Simulation summary

The (100) surface of In3Cu5O4 [P2] (4.5 Å film) was studied in PW91 (remark: doubtful: it includes the strain energy of another functional's geometry), where its surface energy per unit area equals 0.41 J m-2.

Within DFT-LDA, the (111) surface plane of cuprous oxide (Cu<sub>2</sub>O) [Pn-3m] (film 7.3 angstroms in thickness) is found to have a valence band maximum below the vacuum level of 4.82 eV. Measurements on the (111) surface of Cu2O (Pn-3m) find an ionisation energy of 5.78 eV ((111) face, 90 K, 6 eV laser photoemission).

Within RPBE, the (100) surface of Si5C3Ge2 [C2] (3.8 Å film) is found to have a workfunction of 4.75 eV.

Within PBE+D3(BJ), Mg substituting for Li in LiInO2 [P4/nmm] (under +1.5% of biaxial strain in the (001) plane (on the ordered crystal's own axes), 12.5% Mg) is found to have a theoretical max. energy gap near E<sub>F</sub> of 1.232 eV and a theoretical E<sub>LUMO</sub> − E<sub>HOMO</sub> of 0.000 eV. When undoped LiInO2 (tetragonal, I41/amd) is measured, the band gap is 4.0 eV (powder, UV-vis diffuse reflectance).